Calculated properties

- fluorite HfH$_2$ (Fm-3m): PET-MAD-S 1.6 (machine-learned potential) volume 8.7 Å³ per atom; vs observed: HfH2 (I4/mmm): volume = 8.79 Å³/atom (diffraction)
- Hf$_4$WC$_5$ (R-3m), -0.5% equibiaxial strain in (0001): DFT (PBEsol) volume 11.7 Å³ per atom
- NaLiTaNbO$_6$ (R3), +1.5% equibiaxial strain in (11-20): PET-OMAD-S (machine-learned potential) volume 11.6 Å³ per atom
- La2LuAl3O9 (Cmmm): r2SCAN meta-GGA volume 10.5 Å³ per atom
- TiMn2 (P63/mmc): MACE-MPA-0 (machine-learned potential) volume 12.7 Å³ per atom; vs observed: volume = 13.27 Å³/atom (diffraction)
- Pb$_2$Cd$_3$ZnSe$_6$ (P4/mmm), external pressure of 1.5 GPa: r2SCAN meta-GGA volume 24.1 Å³ per atom
- Al$_4$C$_2$Ge (R3m): rev-vdW-DF2 volume 14.5 Å³ per atom
- PbCu$_2$S$_2$ (I4/mmm): AM05 volume 17.2 Å³ per atom
- CoN (F-43m), uniaxially strained by -1.2% along [111]: PET-OMAD-S (machine-learned potential) volume 9.2 Å³ per atom
- Cu$_3$Ag$_3$Sn$_2$ (P4mm), external pressure of 10 GPa: PET-OMat-S (machine-learned potential) volume 15.7 Å³ per atom
- willemite-II Si3N4 (I-43d), at 15 GPa: r2SCAN meta-GGA volume 9.1 Å³ per atom; vs observed: Si3N4 (P63/m) at ambient pressure: volume = 10.39 Å³/atom (150 K, diffraction)
- PtPd$_3$Si$_4$ (Pm): DFT (PBE) volume 15.1 Å³ per atom
- CsCl-type RuAl: PW91 volume 13.6 Å³ per atom; vs observed: volume = 13.39 Å³/atom (diffraction)
- SrCaGaTaO$_6$ (I-4), +3.6% equibiaxial strain in (001): r2SCAN meta-GGA volume 12.5 Å³ per atom
- TiTa (Cmmm), +1% equibiaxial strain in (001): rSCAN volume 17.6 Å³ per atom
- CdHgZnTe3 (Cm): r2SCAN meta-GGA volume 32.9 Å³ per atom
- Mg2AsI (P3m1): PW91 volume 27.9 Å³ per atom
- Na$_6$GeS (P-6m2): CHGNet 0.3.0 (machine-learned potential) volume 24.9 Å³ per atom
- Ti4Nb2C3N3 (Pm): r2SCAN meta-GGA volume 10.3 Å³ per atom
- RuNiSi$_4$ (R-3m): MACE-MPA-0 (machine-learned potential) volume 14.4 Å³ per atom
- Mn (Fm-3m): PET-OMat-S (machine-learned potential) volume 11.2 Å³ per atom; vs observed: Mn (I-43m): volume = 12.20 Å³/atom (diffraction)
- Mo2CoNiSi8 (P2/m), at 4 GPa: MACE-MPA-0 (machine-learned potential) volume 13.8 Å³ per atom
- GeSiN$_2$O (Cc), external pressure of 2 GPa: DFT (PBE) volume 13.0 Å³ per atom
- CsRbGe$_2$Br$_6$ (Pm): DFT (PBEsol) volume 35.5 Å³ per atom